According to HSE06, CsVO$_{3}$ [Pbcm] has a calculated band gap of 4.72 eV. In experiments on it, the band gap is 3.1 eV (powder, 295 K, diffuse reflectance). According to TASK, SrAgF4 [I4/mcm] has a calculated band gap of 0.93 eV. According to HSE06, CaMg$_{2}$P$_{2}$ [P$\bar{3}$m1] has a calculated band gap of 2.09 eV. At the r2SCAN0 level, Lu$_{2}$MgTe$_{4}$ [Fd$\bar{3}$m] shows a calculated band gap of 2.32 eV. At the HSE06 level, CuCd$_{2}$InSe$_{4}$ [Cm] shows a calculated band gap of 0.66 eV. When CuCd2InSe4 (alloy, F-43m) is measured, the band gap is 1.05 eV. At the r2SCAN+rVV10 level, CaSnF6 [Fm-3m] shows a calculated band gap of 6.65 eV. At the r2SCAN+rVV10 level, LaIn$_{2}$Bi$_{2}$ [P6$_{3}$/mmc] shows a calculated band gap of 0.00 eV. According to r2SCAN, B2 CoBe has a calculated band gap of 0.00 eV. At the HSE06 level, LiNi$_{3}$AlO$_{5}$ [C2/m] shows a calculated band gap of 4.61 eV. At the GW (G₀W₀@r2SCAN) level, InGeSe [R-3m] (start: r²SCAN) shows a calculated band gap of 0.88 eV. At the HSE06 level, YInTe$_{2}$ [R$\bar{3}$m] shows a calculated band gap of 0.23 eV. At the HSE06 level, ordered Sc$_{3.5}$In$_{1.5}$N [Cmmm] shows a calculated band gap of 0.00 eV. According to r2SCAN, FeCo$_{10}$B$_{3}$ [Cmc2$_{1}$] has a calculated band gap of 0.00 eV. According to r2SCAN+U, NiVO$_{4}$ [C2/m] has a calculated band gap of 0.87 eV. According to HSE06, Sr$_{6}$ZrO$_{8}$ [Fm$\bar{3}$m] has a calculated band gap of 5.30 eV. According to HSE06, ScCrO3 [Pnma] has a calculated band gap of 4.35 eV. According to HSE06, KInTe$_{2}$ [I4/mcm] has a calculated band gap of 1.72 eV. According to r2SCAN, Sc4Ag2O [I4/mmm] has a calculated band gap of 0.00 eV. According to r2SCAN, CaAuBi [P6$_{3}$mc] has a calculated band gap of 0.00 eV. At the HSE06 level, Ba$_{3}$Sr$_{4}$O$_{7}$ [Immm] shows a calculated band gap of 3.85 eV. According to r2SCAN, TmNi2Al3 [P6/mmm] (remark: 4f levels left out) has a calculated band gap of 0.00 eV. According to HSE06, MgGeAs$_{2}$ [I$\bar{4}$2d] has a calculated band gap of 1.57 eV. According to G0W0 with spin-orbit coupling, ordered Ge$_{0.5}$Si$_{0.5}$O$_{2}$ [I$\bar{4}$] has a calculated band gap of 8.62 eV. According to GW (G₀W₀@HSE06), Tl$_{2}$Sr$_{2}$O$_{5}$ [Ima2] (start: HSE06) has a calculated band gap of 0.91 eV.